## LuIn2Si in P4/mmm
GGA-PBEsol results
remark: without LO-TO splitting
highest optical phonon frequency at Γ: 203 1/cm

## NaLaHf2O6 in P4/mmm
SevenNet-0 (machine-learned potential) results
remark: without LO-TO splitting
highest optical phonon frequency at Γ: 764 1/cm

## cubic CsPbBr3, uniaxial strain ε = +1% along [110]
CHGNet 0.3.0 (machine-learned potential) results
remark: without LO-TO splitting
highest optical phonon frequency at Γ: 98 1/cm

## tetragonal perovskite BaTiO3, -0.5% (001) biaxial strain
GGA-PBEsol results
remark: without LO-TO splitting
highest optical phonon frequency at Γ: 532 1/cm
experiment: unstrained BaTiO3 (P4mm): highest zone-centre phonon = 519 cm⁻¹ (polycrystal, Raman)

## PdAgCuSb in P3m1
PET-OMAD-S (machine-learned potential) results
remark: without LO-TO splitting
highest optical phonon frequency at Γ: 203 1/cm

## ordered Cd0.75Zn0.25Se in Pm
GGA-PBEsol results
remark: without LO-TO splitting
highest optical phonon frequency at Γ: 207 1/cm

## PbSe, 2D sheet
PW91 results
remark: without LO-TO splitting
highest optical phonon frequency at Γ: 169 1/cm

## ordered Ti0.5Hf0.5O2 in F-43m, at the lattice parameters of GeHfO4
GGA-PBEsol results
remark: without LO-TO splitting
highest optical phonon frequency at Γ: 1090 1/cm